revPBE run on LiBaTiBiO₆ in F4̄3m, under 12 GPa pressure finished: electron effective mass = 0.35 electron masses
LDA run on intermetallic MnCoNi in P3m1, -3% biaxial strain parallel to (0001) finished: density of states within about 0.2 eV of the Fermi level = 1.612 states/eV per atom, mean Fermi velocity = 2.683 10⁵ m/s, largest spin moment on one atom = 0.000 μB
HSEsol run on Y2AsPO8 in I-42d finished: computed smallest direct gap = 6.091 eV
PBE+U run on alpha-VSO₅, ↑↓↑↓ spin stacking of (100) planes finished: largest spin moment on one atom = 1.057 μB
MACE-MPA-0 (machine-learned potential) run on scandium zinc oxide (Sc₂ZnO₄) in Fd3̄m finished: lowest optical phonon at the zone centre (negative if imaginary) = 109.2 cm⁻¹
MS2 run on gallium aluminum nitride (Ga₄AlN₅) in I4̄m2, +1.5% biaxial strain parallel to (100) finished: electron effective mass = 0.16 electron masses
Stillinger-Weber (force field) run on hexagonal diamond Si finished: transverse speed of sound in a polycrystal = 4.538 km/s, elastic Debye temperature = 555.4 K; vs experiment: Si (Fd-3m): transverse speed of sound = 5.34 km/s; Si (diamond, Fd-3m): Debye temperature = 640 K (300 K)
PBE+U run on intermetallic Eu₂Nd₃Ni₂ in C2/c finished: volume = 29.6 Å³ per atom
PBEsol run on tantalum tin selenide (TaSnSe₄), two-dimensional structure, under an in-plane biaxial strain of +1% finished: density of states within about 0.2 eV of the Fermi level = 0.454 states/eV per atom
vdW-DF run on lanthanum titanium aluminum oxide (La₃TiAl₂O₉) in P4/mmm, under uniaxial strain of +2% in the [110] direction finished: magnetic moment = 0.05 μB per atom
PBE run on NbSi₃C₂Ge₂ in P3m1 finished: density of states within about 0.2 eV of the Fermi level = 0.274 states/eV per atom
MACE-MPA-0 (machine-learned potential) run on MgAl₂O₄ spinel in Fd3̄m (remark: without LO-TO splitting) finished: highest zone-center phonon = 729 cm⁻¹; vs experiment: highest zone-centre phonon = 768 cm⁻¹ (cubic spinel, single crystal, confocal Raman)